Pb3Te2Se (P-3m1) was studied in r2SCAN, where its electronic permittivity equals 21.54. Within HSE06, lanthanum oxyiodide (#129) is found to have a computed least direct gap of 4.59 eV. Experimentally, LaOI (P4/nmm) has an optical gap of 4.82 eV (powder, diffuse reflectance edge).